First-principles data

HSE06 gives Au₃NaS₄Ti (space group P4̄3m) a calculated minimum direct energy gap of 1.774 eV.
PBEsol gives MgCdZn2S4 (space group I-42m) (+0.75% uniaxial strain along [110]) a calculated minimum direct energy gap of 1.980 eV.
HSE06 predicts that Cl₂INa (space group P6₃/mmc) has a calculated minimum direct energy gap of 2.588 eV.
MVS gives CuTe₂Y (space group R3m) a calculated minimum direct energy gap of 1.224 eV.
DD-r²SCANH gives scandium dioxide (space group C2/m) a calculated minimum direct energy gap of 6.310 eV.
HSE06 gives Hg₂STe₄Zn₃ (space group R3m) a calculated minimum direct energy gap of 0.484 eV and a hole eff. mass (directional harmonic avg.) of 0.158 m0.
M06-SX predicts that FrBe2BO3F2 (space group R32) has a calculated minimum direct energy gap of 7.526 eV.
r²SCANh predicts that ZnYScSSe3 (space group P1) (on the lattice of ZnScInSSe3) has a calculated minimum direct energy gap of 3.152 eV.
r²SCAN predicts that AsInS₄Zn (space group Imma) has a calculated minimum direct energy gap of 1.773 eV.
r²SCAN0 predicts that Al₇As₈Ga (space group P3m1) has a calculated minimum direct energy gap of 2.993 eV.
N12-SX gives Cs4TlCl5 (space group I4) (-1.2% uniaxial strain along [100]) a calculated minimum direct energy gap of 5.270 eV.
GW (G0W0 from r²SCAN) gives MoSSe (space group Cm) (+2.25% biaxial strain in the (100) plane, other dimensions held) a calculated minimum direct energy gap of 1.699 eV.
HSE06 predicts that C₃N₆Y₂ (space group C2/m) has a calculated minimum direct energy gap of 3.800 eV.
DD-RSH-CAM gives K2LuInO4 (space group P2/m) a calculated minimum direct energy gap of 5.962 eV.
LDA gives Al₃As₃In₂P₂ (space group R3m) a calculated minimum direct energy gap of 0.686 eV.
r²SCAN gives zirconium diselenide (space group P2₁/m) a calculated minimum direct energy gap of 1.235 eV. In experiments on ZrSe2 (P-3m1), the smallest direct gap is 1.61 eV.
AM05 predicts that ScAlO3 (space group P21/m) (-1.5% biaxial strain in the (100) plane) has a calculated minimum direct energy gap of 5.012 eV.
HSE06 gives Al₃As₂B₂P₃ (space group R3m) a calculated minimum direct energy gap of 1.351 eV.
HISS+SOC predicts that As₅B₂Ga₂In (space group R3m) (at 3 GPa) has a calculated minimum direct energy gap of 0.504 eV.
LDA predicts that Cd2MgS2Te (space group Imm2) has a calculated minimum direct energy gap of 0.980 eV.
PBEsol gives CdHgMg₂Se₅Zn (space group Cm) a calculated minimum direct energy gap of 0.898 eV.
DD-PBE0 gives hexagonal lanthana (+1.2% shear strain between [0001] and [11-20]) a calculated minimum direct energy gap of 5.839 eV. When La2O3 (C-form, Ia-3) is measured, the optical gap is 5.6 eV (film, onset of strong absorption, UV absorption edge).
HSE06 gives Al₃C₂GaO₂ (space group Fmm2) (+1.6% uniaxial strain along [010]) a calculated minimum direct energy gap of 2.305 eV, an elastic strain energy of 2.035 meV per atom and a uniaxial stress (+ tensile, − compressive) of 3.561 GPa.
HSE06 predicts that Al₄InSb₅ (space group Imm2) has a calculated minimum direct energy gap of 1.745 eV.